Calculated properties

Formula & Symmetry & Case & Theory & Remark & Result & experiment \\
\hline
Al4As2PSb & Pm, monoclinic & +1.5% strain applied along the [001] axis & DFT-PBE & - & energy relative to the unstrained structure 1.719 meV/atom; applied uniaxial stress (σ > 0 for tension) 1.510 GPa & - \\
molybdenum disulfide & - & nanosheet, same cell size and shape as MoSe2 & DFT-HSE06 & - & calculated lowest direct band-gap energy E_dir 1.921 eV & - \\
FeO6OsSr2 & Fm-3m, cubic & -1.5% (111) biaxial strain & DFT-PBE & - & V/N 12 Å³ per atom & - \\
NbRbSe3 & Amm2, orthorhombic & - & SevenNet-l3i5 (machine-learned potential) & without LO-TO splitting & top zone-centre optical mode 264 cm-1 & - \\
hafnium titanate & Pc, monoclinic & -0.8% (001) biaxial strain & DFT-PBEsol & - & V/N 11 Å³ per atom & - \\
AsIn2Sb & P4mm, tetragonal & Pmm2 starting configuration & PBEsol+D3(BJ) & doubtful: it includes the strain energy of another functional's geometry & ΔE (vs. P4mm phase) 0.06 meV/atom & - \\
4H-SiC & P63mc & -2.4% biaxial strain in the (0001) plane & DFT-r2SCAN & - & electron effective mass m* 0.34 m₀ & unstrained SiC (4H, P63mc): electron mass 0.36 m_e (conductivity) \\
Cd5S2Se2Te & I-4m2, tetragonal & - & PBE+D3(BJ) & - & electron effective mass m* 0.07 m₀ & - \\
HfO8Ti3 & C222, orthorhombic & +4.5% (010) biaxial strain, out-of-plane dimension fixed & MACE-MPA-0+D3(BJ) (machine-learned potential) & - & energy relative to the unstrained structure 62.06 meV/atom; mean in-plane stress σ_∥ (positive = tensile) 15.89 GPa & - \\
Ba3Si4 & P42/mnm, tetragonal & +1.5% (110) biaxial strain & DFT-PBEsol & - & lattice strain perpendicular to the (110) planes -1.173 % & - \\
L12-ordered CuPt3 & - & - & SevenNet-l3i5 (machine-learned potential) & - & V/N 15 Å³ per atom & - \\
1T-tin diselenide & P-3m1, trigonal & - & PBE+rVV10L & - & softest optical mode frequency at q = 0 (negative if unstable) 115.6 cm-1 & - \\
nickel phosphorus trisulfide & C2/m, monoclinic & -1% (001) biaxial strain & DFT-HSE06 & - & calculated lowest direct band-gap energy E_dir 2.953 eV; largest local magnetic moment (spin contribution) 1.452 Bohr magnetons & unstrained NiPS3 (C2/m): band gap 1.6 eV; unstrained NiPS3 (monoclinic layered honeycomb, C2/m): ordered moment 1.05 μB (for Ni, quoted from earlier experiment) \\
O6PbRu2Sn & P4/mmm, tetragonal & - & DFT-PBE & - & ΔH_f -0.9 eV/atom & - \\
AlMg2Tl & F-43m, cubic & - & DFT-r2SCAN & - & density of electronic states g(E) within roughly 0.2 eV on either side of the Fermi level 0.405 states/eV per atom & - \\
monoclinic sodium hexafluoroscandate & - & +1% (001) biaxial strain & DFT-PBEsol & - & largest Sc–ligand distance in the first coordination shell 2.027 angstrom; lattice strain perpendicular to the (001) planes -0.763 % & - \\